First-principles data

Crystal & Space group & Case & Theory & Cell volume per atom [Å^3/atom] & observed \\
\hline
Ba16CuGe15Si16 & R3 & - & DFT (r2SCAN) & 26.5 & - \\
pyrochlore Y2Ti2O7 & - & - & SCAN & 11.7 & volume = 11.70 Å³/atom (293 K, diffraction) \\
CeInSb2 & #20 & - & r2SCAN+rVV10 & 28.6 & - \\
K2ZnSe2 & #72 & - & r2SCAN+rVV10 & 28.7 & - \\
Fe3(SO4)4·14H2O & #2 & - & r2SCAN+rVV10 & 8.9 & volume = 9.45 Å³/atom (diffraction) \\
Ag3BiTe4 & #160 & - & r2SCAN+rVV10 & 31.3 & - \\
Sr6Ga7O16 & #220 & - & DFT (r2SCAN) & 17.5 & - \\
LaPtIn & #189 & - & DFT (r2SCAN) & 24.0 & - \\
ThFeAsN & #129 & - & BEEF-vdW & 17.9 & - \\
Mg2ZnSe2S & #9 & - & r2SCAN+rVV10 & 23.6 & - \\
Mg3TaIr4 & #229 & - & DFT (r2SCAN) & 14.9 & - \\
Y3AlO6 & #36 & - & r2SCAN+rVV10 & 12.9 & - \\
Li2CuP & #194 & - & r2SCAN+rVV10 & 13.3 & volume = 13.67 Å³/atom (150 K, diffraction) \\
CaBe2N2 & I4/mcm & - & DFT (r2SCAN) & 10.5 & volume = 10.64 Å³/atom (diffraction) \\
Al2SeS2 & I41md & - & DFT (r2SCAN) & 24.6 & - \\
Y4ZrN5 & #87 & - & r2SCAN+rVV10 & 13.9 & - \\
PaB12 & Fm-3m & - & DFT (r2SCAN) & 8.1 & - \\
sulvanite-type Cu3VSe4 & - & - & r2SCAN+rVV10 & 21.2 & - \\
KNaLaNbO5 & #129 & - & hybrid DFT (HSE06) & 15.5 & volume = 15.55 Å³/atom (diffraction) \\
Sc17B36Sb & #166 & - & DFT (r2SCAN) & 10.1 & - \\
AgZn2AlSe4 & #82 & - & r2SCAN+rVV10 & 23.3 & - \\
LiPrP & #194 & - & r2SCAN+rVV10 & 19.9 & - \\
M'-YTaO4 & - & - & DFT (r2SCAN) & 12.3 & volume = 12.25 Å³/atom (diffraction) \\
B1 TiC & - & no spin & r2SCAN+rVV10 & 10.1 & TiC (Fm-3m): volume = 10.13 Å³/atom (diffraction) \\
Li3BiBr6 & #5 & - & r2SCAN+rVV10 & 26.2 & - \\
Bi4Cu4W7O29(SeO3) & #1 & - & hybrid DFT (HSE06) & 13.5 & - \\
BaSrPrNbO6 & #2 & - & r2SCAN+rVV10 & 15.4 & - \\
Ba7SrGe8O24 & #1 & - & hybrid DFT (HSE06) & 17.0 & - \\
Y31HfAg32 & #229 & - & DFT (r2SCAN) & 23.7 & - \\
Cs6InAs3 & #11 & - & DFT (r2SCAN) & 40.7 & volume = 39.83 Å³/atom (diffraction) \\
Sr2Au6Si3 & #167 & - & DFT (r2SCAN) & 19.7 & - \\
Hf2TiN2 & #166 & - & DFT (r2SCAN) & 13.0 & - \\